Calculated properties

When LiMgBN2 (tetragonal) is measured, the density is 1.81 g/cm³ (X-ray density). HSE06 predicts that LiMgBN2 (I-4m2) has a calculated minimum direct energy gap of 4.69 eV, a crystal density of 1.85 g/cm3 and an energy relative to competing phases of -12 meV atom⁻¹.
HSE06 gives tantalum oxyphosphate (Pnma) a calculated minimum direct energy gap of 4.60 eV.
HSE06 predicts that MoVNaO₆ (P-1) has a calculated minimum direct energy gap of 4.40 eV.
r²SCAN+rVV10 predicts that antimonyl iodide (C2/m) has a calculated minimum direct energy gap of 2.41 eV.
HSE06 gives Ba2CaMoO6 (Fm-3m) a calculated minimum direct energy gap of 3.51 eV.
In experiments on Cu2CdGeS4 (Pmn21), the band gap is 2.05 eV (orthorhombic wurtzite-like, quoted from earlier experiment). HSE06 predicts that wurtzite-stannite copper cadmium germanium sulfide has a calculated minimum direct energy gap of 1.68 eV.
HSE06 predicts that ThAg₂Tl₂Te₄ (C2/m) has a calculated minimum direct energy gap of 1.40 eV.
When SnInCuS4 (cubic, Fd-3m) is measured, the density is 4.906 g/cm³ (calculated from X-ray cell). When SnInCuS4 (I-4) is measured, the band gap is 1.4 eV (nanostructure, UV-vis absorption). HSE06 predicts that spinel SnInCuS₄ (Imma) has a calculated minimum direct energy gap of 1.59 eV, a crystal density of 4.82 g/cm3 and an energy relative to competing phases of 3 meV atom⁻¹.